Measurements on LiCaAlF6 (P-31c) find a = 5.007, c = 9.642 Å (diffraction). Calculations on LiCaAlF6 (space group P-31c, #163) with r²SCAN+D3 yield a length of lattice vector a of 4.968 Å and a lattice constant c of 9.614 Å.

As measured, LaCu2 (P6/mmm) has a = 4.346, c = 3.807 Å (diffraction). Calculations on LaCu2 (space group P6/mmm, #191) with AM05 yield a length of lattice vector a of 4.278 Å and a lattice constant c of 3.767 Å.

Experimentally, NdB4 (P4/mbm) has a = 7.22, c = 4.102 Å. Calculations on NdB4 (space group P4/mbm, #127) with PBE+D3 yield a length of lattice vector a of 7.182 Å and a lattice constant c of 4.088 Å.

Experimentally, MoC (P63/mmc) has a = 2.932, c = 10.97 Å (γ′, hexagonal, x-ray diffraction). Calculations on gamma'-MoC (space group P63/mmc, #194) with LAK yield a length of lattice vector a of 3.045 Å and a lattice constant c of 10.632 Å.

Experimentally, Na2Ta4O11 (R-3c) has a = 6.198 Å (natrotantite). Calculations on Na2Ta4O11 (space group R-3c, #167) with DFT-PBE yield a length of lattice vector a of 6.268 Å and a lattice constant c of 37.000 Å.

When SnP2S6 (R3) is measured, a = 5.999, c = 19.424 Å (layered rhombohedral R3, hexagonal setting). Calculations on SnP2S6 (space group R3, #146) with DFT-PBE yield a length of lattice vector a of 6.143 Å and a lattice constant c of 22.555 Å.

Experiment gives Ba2YInTe5 (Cmc21) a = 4.514, b = 20.087, c = 14.093 Å (153 K, X-ray diffraction, on the paper's own axes). Calculations on Ba2YInTe5 (space group Cmc21, #36) with HSEsol yield a length of lattice vector a of 4.507 Å, a cell parameter along the b axis of 20.065 Å and a lattice constant c of 14.066 Å.

In experiments on CuFeS2 (I-42d), a = 5.289, c = 10.423 Å (chalcopyrite). Calculations on CuFeS2 (space group I-42d, #122) with DFT-PBEsol yield a length of lattice vector a of 5.150 Å and a lattice constant c of 10.171 Å.